Calculated properties

Task: estimate the DFT (r2SCAN) result for the (112) surface of Ba(O2)Cl (space group P-4m2).
Answer: specific surface energy 0.12 J/m^2

Task: estimate the r²SCAN+rVV10 result for (AsF3)(BF3) (space group P21).
Answer: net spin moment 0.00 μ_B/atom

Task: estimate the PBEsol against the same mixture relaxed again result for orthorhombic Al1 B12 Co2 Ti1 V3 (space group Imm2) (compare: mixture).
Answer: E(compound) − E(competing-phase mixture) in PBEsol 19 meV per atom

Task: estimate the DFT (r2SCAN) result for GaRuNbO6 (space group P-1).
Answer: max. atomic moment 1.00 μB, magnetization 0.01 T and Fermi-level spin polarization magnitude 52 %

Q: What does DFT-PBEsol give for tetragonal Cr2 Ga4 Lu1 (space group I4/mmm)?
A: The elastic shear modulus is 77 GPa and the elastic modulus (E) is 196 GPa.

Q: What does DFT (r2SCAN) give for cubic K8 Nb3 O24 Ru4 Sb1 (space group Pm-3m)?
A: The V/N is 12.2 Å^3/atom.

Q: What does DFT (r2SCAN) give for orthorhombic C1 Ca1 O3 (space group C222₁)?
A: The net spin moment is 0.00 μ_B/atom.

Q: What does DFT (r2SCAN) give for tetragonal As2 Mn2 Ni1 (space group P-4m2)?
A: The mass density is 6.68 g/cc, the formation energy ΔEcp relative to the most competing phases is 22 meV per atom, the cohesive energy (E_coh) is 3.78 eV per atom and the N(EF) is 0.35 per eV per atom.

Q: What does DFT (r2SCAN) give for tetragonal Al1 Cu5 Te4 (space group P-42m)?
A: The V/N is 22.4 Å^3/atom.

Q: What does DFT (r2SCAN) give for WReCN (space group P63/mmc)?
A: The mass density is 15.67 g/cc, the cohesive energy (E_coh) is 7.16 eV per atom and the N(EF) is 0.214 per eV per atom.

Measurements on Ba2MgMoO6 (Fm-3m) find a band gap of 2.7 eV (powder, diffuse reflectance).
Task: estimate the hybrid DFT (HSE06) result for Ba2MgMoO6 (space group Fm-3m).
Answer: computed Eg (direct) 3.50 eV

Q: What does r²SCAN+U give for rhombohedral Mn1 O5 Rh1 Zr1 (space group R3m) (remark: the magnetic order is undecided)?
A: The net spin moment is 0.56 μ_B/atom.

Task: estimate the hybrid DFT (HSE06) result for rhombohedral K1 La1 O6 V1 W1 (space group R-3).
Answer: max. atomic moment 1.99 μB, magnetization 0.00 T and ferromagnetic stabilization energy relative to the lowest competing magnetic order -65 meV per magnetic atom

Task: estimate the DFT (r2SCAN) result for orthorhombic B12 Hf1 Os3 Zr8 (space group Pmmm).
Answer: formation energy -0.93 eV per atom

Q: What does DFT (r2SCAN) give for monoclinic N6 Ta3 Y1 (space group C2/m)?
A: The net spin moment is 0.00 μ_B/atom.

Q: What does r²SCAN+rVV10 give for monoclinic H7 Lu1 Mg1 Ti1 (space group C2/m)?
A: The formation energy is -0.49 eV per atom.

Q: What does DFT (r2SCAN) give for Rb4Ba6Ni5Ir5O30 (space group R-3m)?
A: The formation energy is -1.60 eV per atom.

Q: What does DFT (r2SCAN) give for tetragonal Ge1 N2 (space group I-4m2)?
A: The mass density is 5.01 g/cc and the cohesive energy (E_coh) is 3.90 eV per atom.

Q: What does PBEsol+DMFT at 600 K, paramagnetic give for LuNiO3 (space group P21/c)?
A: The largest unscreened (instantaneous) local moment along one axis within DMFT is 1.77 μB, the largest long-lived local moment along one axis in paramagnetic DMFT is 1.63 μB and the Eg (DMFT, paramagnetic) is 1.1 eV.

Task: estimate the r²SCAN+rVV10 result for orthorhombic Bi1 Cr1 Mg2 (space group Pmma).
Answer: mass density 5.93 g/cc, formation energy ΔEcp relative to the most competing phases 81 meV per atom, cohesive energy (E_coh) 2.59 eV per atom and N(EF) 0.31 per eV per atom

Q: What does DFT (r2SCAN) give for monoclinic Ba5 Ge1 N2 (space group P2₁/m)?
A: The mass density is 4.60 g/cc, the formation energy ΔEcp relative to the most competing phases is 45 meV per atom, the cohesive energy (E_coh) is 3.55 eV per atom and the N(EF) is 0.22 per eV per atom.

Task: estimate the DFT (r2SCAN) result for monoclinic K2 Na1 O8 Rb1 Ru2 (space group P2₁/c).
Answer: formation energy -1.50 eV per atom

Task: estimate the DFT (r2SCAN) result for TaMn (space group Pm-3m).
Answer: bulk modulus 254 GPa

Q: What does DFT (r2SCAN) give for monoclinic N5 W3 (space group Cm)?
A: The V/N is 10.3 Å^3/atom.